Simulation summary

Formula & Symmetry & System & measured & Functional & Remark & Result \\
\hline
Al2AsCuS2 & I-4m2, tetragonal & on the lattice of CuAl2AsSe2 & - & r2SCAN & without LO-TO splitting & highest-frequency Γ mode without LO–TO splitting 416 cm⁻¹ \\
Ag2HgSe3SiTe & Cm, monoclinic & +1.5% biaxial strain in the (001) plane & - & HSE06 & - & calculated band gap Eg 0.73 eV \\
IrRu7 & Cmm2, orthorhombic & - & - & TM & - & average DOS within approximately ±0.2 eV of the Fermi level 0.784 states/eV per atom \\
PPdY & P63/mmc, hexagonal & +3% biaxial strain in the (0001) plane, other dimensions held & - & HSE06 & doubtful: the k-mesh, or the interpolation on it, may be too coarse & average DOS within approximately ±0.2 eV of the Fermi level 0.266 states/eV per atom \\
Bi4Pd4Zr3 & I-42m, tetragonal & - & - & PBEsol & - & compression modulus 103 GPa \\
GaNaO2 & I-42d, tetragonal & -3% biaxial strain in the (100) plane, other dimensions held & - & HSE06+BSE & - & refractive index at 589 nm including excitonic effects 1.852 \\
hexagonal GeO2 & - & -1.6% uniaxial strain along [1-100] & unstrained GeO2 (P42/mnm): static permittivity 14.5 (single crystal, in the basal plane, infrared reflectance) & PBEsol & - & static dielectric constant 6.5 \\
CInNSi & P3m1, trigonal & - & - & PBEsol & - & electron effective mass 0.22 m0 \\